{"formula": "tetragonal lithium cobalt gallium oxide LiCo2GaO4", "sg": "I-42m", "xc": "mBJ", "theoretical smallest direct gap [eV]": 3.465}
{"formula": "tetragonal Fr2KBiH2F4", "sg": "I4/mmm", "xc": "r2SCAN+D3(BJ)", "theoretical smallest direct gap [eV]": 2.882}
{"formula": "tetragonal Sr4SbBiO", "sg": "I4mm", "xc": "PBEsol+D3", "theoretical smallest direct gap [eV]": 1.087}
{"formula": "rhombohedral strontium zirconium oxide", "sg": "R-3c", "xc": "HSE", "theoretical smallest direct gap [eV]": 5.390}
{"formula": "orthorhombic magnesium indate", "sg": "Cmcm", "xc": "r2SCAN0", "theoretical smallest direct gap [eV]": 4.448}
{"formula": "SiO2", "sg": "C2", "case": "-0.8% biaxial strain in the (010) plane", "experiment": "unstrained SiO2 (P42/mnm): optical gap = 8.75 eV (single crystal, 290 K, optical absorption threshold)", "xc": "HISS", "theoretical smallest direct gap [eV]": 8.490}
{"formula": "monoclinic gallia", "experiment": "smallest direct gap = 4.9 eV (β, ARPES)", "xc": "DD-RSH-CAM", "theoretical smallest direct gap [eV]": 5.960}
{"formula": "Y2GeO5", "sg": "Cmc21", "case": "+2% biaxial strain in the (001) plane", "xc": "GGA-PBEsol", "theoretical smallest direct gap [eV]": 2.294}
{"formula": "CdSiN2", "sg": "I-42d", "xc": "HSE", "theoretical smallest direct gap [eV]": 3.630}
{"formula": "rhombohedral rubidium dichloroiodate", "sg": "R-3m", "xc": "rMS-RPBEl", "theoretical smallest direct gap [eV]": 2.963}
{"formula": "rhombohedral magnesium zinc selenide Mg4ZnSe5", "sg": "R-3m", "xc": "r2SCAN50", "theoretical smallest direct gap [eV]": 4.927}
{"formula": "tetragonal rubidium azide", "sg": "P4/mmm", "xc": "GGA-PBEsol", "theoretical smallest direct gap [eV]": 3.701}
{"formula": "LuBr2I", "sg": "Cmcm", "xc": "PBE0-1/3", "theoretical smallest direct gap [eV]": 4.867}
{"formula": "monoclinic Ag4SiGeSe6", "sg": "Cm", "xc": "PBE0", "theoretical smallest direct gap [eV]": 1.028}
{"formula": "orthorhombic Be2Zn2STe3", "sg": "Pmm2", "xc": "HSE", "theoretical smallest direct gap [eV]": 2.330}
{"formula": "trigonal Hg3STe2", "sg": "P3m1", "xc": "HSE12s+SOC", "remark": "doubtful: the k-points may have missed a band edge, or a crossing of bands", "theoretical smallest direct gap [eV]": 0.355}
{"formula": "rhombohedral sodium silver fluoride NaAgF6", "sg": "R-3", "case": "+2% [1-100] uniaxial strain", "xc": "evGW@r2SCAN", "theoretical smallest direct gap [eV]": 6.803}
{"formula": "orthorhombic AlB2PAs2", "sg": "Imm2", "case": "5 GPa", "xc": "HSE", "theoretical smallest direct gap [eV]": 1.989}
{"formula": "monoclinic bismuth gallium oxide BiGaO3", "sg": "Cm", "xc": "DFT-LDA", "theoretical smallest direct gap [eV]": 2.997}
{"formula": "monoclinic SnGe6S3Te4", "sg": "Cm", "xc": "HSE", "theoretical smallest direct gap [eV]": 0.612}
{"formula": "orthorhombic gallium aluminum nitride GaAl4N5", "sg": "Imm2", "case": "+0.5% [100] uniaxial strain", "xc": "DFT-LDA", "theoretical smallest direct gap [eV]": 3.184}
{"formula": "Sn3NO4F3", "sg": "R3", "xc": "HSE", "remark": "doubtful: two programs disagree under PBEsol", "theoretical smallest direct gap [eV]": 3.084}
{"formula": "tetragonal carborundum", "sg": "P42/mnm", "experiment": "SiC (cubic, F-43m): smallest direct gap = 6.0 eV (300 K)", "xc": "GW (G₀W₀@r2SCAN)", "theoretical smallest direct gap [eV]": 4.011}
{"formula": "cubic boron monoarsenide", "case": "(110)-plane biaxial strain: -1%", "experiment": "unstrained BAs (zinc blende, F-43m): smallest direct gap = 4.12 eV (300 K, spectroscopic ellipsometry)", "xc": "HSE", "theoretical smallest direct gap [eV]": 4.035, "energy relative to the unstrained cell [meV/atom]": 3.341, "mean in-plane stress, positive in tension [GPa]": -3.935}